Computed values

According to PBEsol, the (100) facet of K2HOBr (P21/m, no. 11) (t_film = 19.0 Å) has an ionisation energy of 4.49 eV. According to PBEsol, LiNbO3-type zinc metastannate has a formation enthalpy of -1.63 eV atom⁻¹. At the r2SCAN+rVV10 level, the (100) surface of Ti4CoCu3 (I4mm) (10.7 Å film) shows an electronic density of states near the Fermi level (within about 0.2 eV) of 0.796 states/eV per atom. At the r2SCAN level, a neutral Rh antisite on the W site in WRh7 intermetallic (Fm-3m, no. 225) (cell size N_atoms = 32) shows a mean radial displacement of the defect's first coordination shell (positive outward) of 0.023 Å and a maximum change in position of a host atom of 0.023 Å. According to r2SCAN+rVV10, a La atom occupying a Sc lattice site in delafossite ScCuO2 (R-3m, no. 166) (substitution level 1/13) has a theoretical largest spacing between adjacent energy levels near the Fermi level of 2.478 eV and a theoretical energy of the lowest unoccupied state relative to the highest occupied state of 2.478 eV. Measurements on undoped ScCuO2 (3-layer polytype, R-3m) find an optical gap of 3.88 eV (powder, UV-vis absorption spectra). At the r2SCAN level, Co3Ga intermetallic (I4/mmm, no. 139) shows a mean atomic volume of 11.6 Å³ per atom. At the WC level, Ca2NbN3 (C2/c) shows a theoretical band gap of 1.07 eV. At the PBEsol level, a neutral vacancy on the In sublattice in indium bismuthide (Cmce, no. 64) (cell size N_atoms = 32) shows an electronic density of states near the Fermi level (within about 0.4 eV) of 0.557 states/eV per atom. At the r2SCAN+rVV10 level, a Ta atom occupying a Mo lattice site in H2MoO3Cl2 (Pmn21, no. 31) (substitution level 1/4) (remark: doubtful: it includes the strain energy of another functional's geometry) shows a ΔE_sub of -0.83 eV. At the PBEsol level, a Re atom occupying a Pt lattice site in orthorhombic platinum silicide (Pnma, no. 62) (substitution level 1/16) shows an electronic density of states near the Fermi level (within about 0.4 eV) of 0.246 states/eV per atom. At the r2SCAN level, AuBi intermetallic (P63/mmc, no. 194) shows a mean atomic volume of 25.6 Å³ per atom. At the r2SCAN level, PbSe2 (I4/mcm) shows a unit-cell edge length a of 6.477 Å, a c-axis lattice parameter of 7.804 Å, a theoretical density of 7.408 g/cm^3, a mean nearest-neighbour (NN) spacing of 2.653 Å and a shortest interatomic distance of 2.377 Å. In the lab, it shows a = 6.427, c = 7.703 Å (powder X-ray diffraction). According to TASK, the (110) facet of rock-salt strontium sulphide (Fm-3m, no. 225) (t_film = 8.4 Å) has an ionisation energy of 4.22 eV. According to HSE06+D3, zirconium titanium selenide (Zr2TiSe6) (P-31m, no. 162) has a theoretical lowest direct band-gap energy E_dir of 1.346 eV. At the HSE06 level, Ge substituting for Sb in Sb2VO5 (P-1) (1 in 8) (remark: doubtful) shows a theoretical largest spacing between adjacent energy levels near the Fermi level of 1.426 eV. At the r2SCAN+D3(BJ) level, the (110) facet of Sc5Ag4Al intermetallic (P4/mmm, no. 123) (t_film = 7.2 Å) shows an electronic density of states near the Fermi level (within about 0.2 eV) of 0.999 states/eV per atom. At the rev-vdW-DF2 level, a Ge atom occupying an Al lattice site in LaGaAl intermetallic (P63/mmc, no. 194) (substitution level 1/8) shows an electronic density of states near the Fermi level (within about 0.4 eV) of 0.551 states/eV per atom. According to PBEsol, the (101) facet of VSn2 intermetallic (I4/mcm, no. 140) (t_film = 10.3 Å) has an electronic density of states near the Fermi level (within about 0.2 eV) of 0.783 states/eV per atom. According to optB88-vdW, a Zr atom occupying a Ti lattice site (14-fold site) in HfTi3Al2 intermetallic (P-3m1, no. 164) (11.1% Zr doping) has an electronic density of states near the Fermi level (within about 0.4 eV) of 0.994 states/eV per atom. At the HSE06 level, Mg substituting for Ti in ZrTi6Sb6 (P6/mmm) (1 in 12) shows a ΔE_sub of 1.48 eV. At the r2SCAN level, YSbO3 (R3m) shows an electron effective mass m* of 0.68 m0. At the PET-OMat-S (machine-learned potential) level, In3P2As (Pmm2) shows a bulk modulus B_0 of 54 GPa. According to r2SCAN, a Cl atom occupying a Te lattice site in CaLaCuSe2Te (Cmcm, no. 63) (substitution level 1/6) has a unit-cell edge length a of 4.137 Å, a b of 13.74 Å, a c-axis lattice parameter of 11.66 Å, an average nearest-neighbor distance at the 2-coordinate dopant site of 3.022 Å and a relative variation of the volume per atom of -1.165 %. At the HSE06 level, a vanadium atom occupying a Sn lattice site in IrSn intermetallic (P-3m1, no. 164) (substitution level 1/18) shows a ΔE_sub of 0.66 eV.